DFT results

otherwise clean GaN(10-10), band of the antisymmetric Ga-N stretch of NH bonded to three Ga (mixed with the skeletal bend at NH bonded to three Ga; one mode per cell) at the reacting site before the step H* + H* → H2(g) (at two bonded surface atoms (Ga-H and N-H)), 1.3 nm² cell / PBEsol / mean length of the stretching bonds: 1.971 Å
isolated system of one neutral argon atom and one neutral bromine atom, lowest electronic state found, relative to the separate atoms / scalar-relativistic LDA (remark: not checked against measurements) / interaction energy (3 Å apart): -0.157 eV
neutral loss of OH on electron ionization of gaseous SnF(OH) (products: SnF⁺ + OH + 2 e⁻) / PBE0-D3(BJ)//ωB97X-D3(BJ) (remark: not checked against measurements) / thermochemical threshold energy at 0 K: 11.29 eV
amorphous In-Ga-Zn-O (In:Ga:Zn = 1:3:2), In atom (bonded to 5 O; 2.77 Å from the defect) at interstitial H (charge -1; as a hydroxyl; nearest metals Zn at 2.4 Å, In at 2.7 Å, Ga at 2.7 Å, Zn at 2.7 Å and In at 2.8 Å) / r2SCAN (remark: not checked against measurements; a learned potential made the glass; metals trap two of the electrons, and in HSE06 such forms are almost never as stable as charge +1; includes a lasting rearrangement of the glass; without the cell's charged background, about 0.2 eV higher per unit of positive charge; with the core hole its sign may differ) / initial-state In 1s binding-energy shift (relative to its element's mean in the defect-free film): 0.34 eV / initial-state In 1s binding-energy shift (relative to the same atom without the defect): 0.10 eV
a-InGaZnO₄, Ga atom (with a share of the trapped electrons; neighbours O at 1.89, 1.90 and 1.91 Å; nearest metal Zn at 2.56 Å; 1.7 Å from the defect) at an O vacancy (charge 0; the missing O was bonded to 1 In, 1 Ga and 1 Zn; nearest metals Ga at 1.7 Å, Zn at 1.8 Å, In at 2.4 Å, Zn at 3.2 Å and In at 3.4 Å) / r2SCAN ΔSCF (remark: not checked against measurements; a learned potential made the glass) / core-level Ga 2p binding-energy shift (relative to its element's mean in the defect-free film): -0.94 eV
the gas-phase dissociative electron attachment e⁻ + InH2Cl → InH2 + Cl⁻ / CCSD(T)//ωB97X-D3(BJ) (remark: not checked against measurements) / thermochemical threshold energy at 0 K: 0.67 eV
gas-phase dissociation AsH2(OMe) → AsH2 + OCH3 / B2GP-PLYP-D3(BJ)//ωB97X-D3(BJ) (remark: not checked against measurements) / bond dissociation energy at 0 K: 2.83 eV
the reactant complex of the gas-phase protolysis SnCl4 + CH3OH → Sn(CH3O)Cl3 + HCl, singlet / r2SCAN-D4//ωB97X-D3(BJ) (remark: not checked against measurements) / enthalpy at 298 K relative to the separated reactants: -40.8 kJ/mol
B3-type AlN with cation-site occupancies of 16.7% Mg and 16.7% Zr, stress-free, one quasi-random Al32Mg8Zr8N48 cell / r2SCAN+rVV10 (remark: not checked against measurements) / lattice constant a: 4.521 Å
activated complex in the gas-phase addition reaction between MoO₂I₂ and Si₂H₆ that gives MoO(SiH₃O)(SiH₃)I₂, singlet path / ωB97X-D3(BJ) / magnitude of the imaginary frequency: 270 cm-1 / Mo-Si distance (additional bond between the two reactants): 2.82 Å / Mo-Si Mayer bond order (additional bond between the two reactants): 0.33 / total Hirshfeld charge on the first reactant's atoms: -0.12 e
wurtzite AlN with La on 16.7% of the cation sites, with the dopants confined to every second basal plane, stress-free, Al40La8N48 cell, single domain / LDA (remark: the same calculation in r2SCAN+rVV10 missed its lab check) / piezoelectric constant d33: 6.2 pm/V / piezoelectric constant d31: -3.0 pm/V / piezoelectric constant d15: -10.0 pm/V / piezoelectric constant d33,f of a clamped film (along c): 4.19 pm/V
gas-phase dissociation SiMeCl⁺ → SiMe⁺ + Cl / ωB97M-V//ωB97X-D3(BJ) (remark: not checked against measurements) / dissociation energy at 0 K: 2.86 eV
polar orthorhombic (Pca21) HfO2 with Cd on 3.12% of the cation sites and compensating vacancies on 1.56% of the O sites, stress-free, one quasi-random Hf31CdO63 cell, uniform polarization reversal with oxygen crossing the cation planes, through Pbcm / r2SCAN+rVV10 / mean travel of the anions relative to the cations: 0.685 Å / effective charge of an anion over its travel: -2.03 e
wurtzite-structure GaN containing 12.5 at.% magnesium and 12.5 at.% germanium relative to total cations, stress-free, one quasi-random Ga36Mg6Ge6N48 cell / HSE06 (remark: this method missed its lab check) / calculated band gap (counting any defect levels): 2.58 eV
zinc-blende BP, oxygen in an interstitial position, neutral, 1e20 defects/cm³ / HSE06 (partly with r2SCAN force constants) + T-matrix and Boltzmann transport (remark: the same calculation in r2SCAN missed its lab check; from a small supercell, whose images affect the defect strongly) / lattice thermal conductivity at 300 K (with only the defect's force-constant change, as if it had no mass): 337 W/(m K)
CaAg2Ge2 (I4/mmm) / RPBE / lattice constant a: 4.4335 Å / lattice constant c: 11.0872 Å; vs experiment: a = 4.33, c = 10.93 Å (diffraction)